Simulation summary

Crystal  Space group  observed  Functional  Volume [Å³/atom]
MnP-type IrSi  Pnma  volume 13.99 Å³/atom (diffraction)  r2SCAN+rVV10  14.0